First-principles data

formula; space group; case; functional; result; measured
AlO4Ta; P2/c; temperature: 300; Boltzmann equation in r2SCAN; average lattice thermal conductivity at room temperature (r2SCAN) 11.5 W/(m·K); AlO4Ta (C2/m): thermal conductivity = 3.9 W/(m K) (polycrystal, 94.5% dense, 298 K, laser flash with DSC heat capacity)
delafossite CuGaO2; -; -; Boltzmann equation in r2SCAN; average lattice thermal conductivity at room temperature (r2SCAN) 29.6 W/(m·K); -
FLi; Fm-3m; temperature: 300; Boltzmann equation in r2SCAN; "average lattice thermal conductivity at room temperature (r2SCAN) 14.85 W/(m·K); lattice contribution to the thermal conductivity along the least conducting axis at room temperature, calculated by solving the BTE with the r²SCAN functional 14.85 W/(m·K); lattice thermal conductivity anisotropy ratio κ_max/κ_min at room temperature (BTE, r2SCAN) 1.00; mean relative phonon linewidth at room temperature (r2SCAN) 4.6 %; off-diagonal fraction κ_OD/κ_L at room temperature (BTE, r2SCAN) 2 %"; thermal conductivity = 11 W/(m K)
Dy2Ge2O7; P21/c; temperature: 300; Boltzmann equation in r2SCAN; "average lattice thermal conductivity at room temperature (r2SCAN) 2.13 W/(m·K); lattice contribution to the thermal conductivity along the least conducting axis at room temperature, calculated by solving the BTE with the r²SCAN functional 1.90 W/(m·K); lattice thermal conductivity anisotropy ratio κ_max/κ_min at room temperature (BTE, r2SCAN) 1.31; mean relative phonon linewidth at room temperature (r2SCAN) 2.5 %; off-diagonal fraction κ_OD/κ_L at room temperature (BTE, r2SCAN) 23 %"; -
BrF2IRa2; P4/nmm; -; Boltzmann equation in r2SCAN; average lattice thermal conductivity at room temperature (r2SCAN) 1.28 W/(m·K); -
N3PTi; Cc; temperature: 300; Boltzmann equation in r2SCAN; "average lattice thermal conductivity at room temperature (r2SCAN) 23.3 W/(m·K); lattice contribution to the thermal conductivity along the least conducting axis at room temperature, calculated by solving the BTE with the r²SCAN functional 17.27 W/(m·K); lattice thermal conductivity anisotropy ratio κ_max/κ_min at room temperature (BTE, r2SCAN) 1.87; average relative linewidth ⟨Γ/ω⟩ at room temperature from the r2SCAN phonon Boltzmann equation 0.8 %; off-diagonal fraction κ_OD/κ_L at room temperature (BTE, r2SCAN) 1 %"; -
K2NiF4-type F4MgRb2; -; -; Boltzmann equation in r2SCAN; average lattice thermal conductivity at room temperature (r2SCAN) 3.44 W/(m·K); -
BiBrCaO2; Cmcm; temperature: 300; Boltzmann equation in r2SCAN; "average lattice thermal conductivity at room temperature (r2SCAN) 2.93 W/(m·K); lattice contribution to the thermal conductivity along the least conducting axis at room temperature, calculated by solving the BTE with the r²SCAN functional 0.91 W/(m·K); lattice thermal conductivity anisotropy ratio κ_max/κ_min at room temperature (BTE, r2SCAN) 5.03; average relative linewidth ⟨Γ/ω⟩ at room temperature from the r2SCAN phonon Boltzmann equation 2.6 %; off-diagonal fraction κ_OD/κ_L at room temperature (BTE, r2SCAN) 6 %"; -
AuF4Na; I4/mcm; temperature: 300; Boltzmann equation in r2SCAN; average lattice thermal conductivity at room temperature (r2SCAN) 1.54 W/(m·K); -
layered LiO2Rh; -; temperature: 300; Boltzmann equation in r2SCAN; "average lattice thermal conductivity at room temperature (r2SCAN) 6.3 W/(m·K); lattice contribution to the thermal conductivity along the least conducting axis at room temperature, calculated by solving the BTE with the r²SCAN functional 2.79 W/(m·K); lattice thermal conductivity anisotropy ratio κ_max/κ_min at room temperature (BTE, r2SCAN) 2.90; average relative linewidth ⟨Γ/ω⟩ at room temperature from the r2SCAN phonon Boltzmann equation 6.1 %; off-diagonal fraction κ_OD/κ_L at room temperature (BTE, r2SCAN) 5 %"; -
BeH2; I-42d; temperature: 300; Boltzmann equation in r2SCAN; "average lattice thermal conductivity at room temperature (r2SCAN) 22.5 W/(m·K); lattice contribution to the thermal conductivity along the least conducting axis at room temperature, calculated by solving the BTE with the r²SCAN functional 20.72 W/(m·K); lattice thermal conductivity anisotropy ratio κ_max/κ_min at room temperature (BTE, r2SCAN) 1.13; average relative linewidth ⟨Γ/ω⟩ at room temperature from the r2SCAN phonon Boltzmann equation 3.1 %; off-diagonal fraction κ_OD/κ_L at room temperature (BTE, r2SCAN) 2 %"; -
delafossite LuAgO2; R-3m; temperature: 300; Boltzmann equation in r2SCAN; "average lattice thermal conductivity at room temperature (r2SCAN) 12.7 W/(m·K); lattice contribution to the thermal conductivity along the least conducting axis at room temperature, calculated by solving the BTE with the r²SCAN functional 11.93 W/(m·K); lattice thermal conductivity anisotropy ratio κ_max/κ_min at room temperature (BTE, r2SCAN) 1.20; average relative linewidth ⟨Γ/ω⟩ at room temperature from the r2SCAN phonon Boltzmann equation 2.3 %; off-diagonal fraction κ_OD/κ_L at room temperature (BTE, r2SCAN) 1 %"; -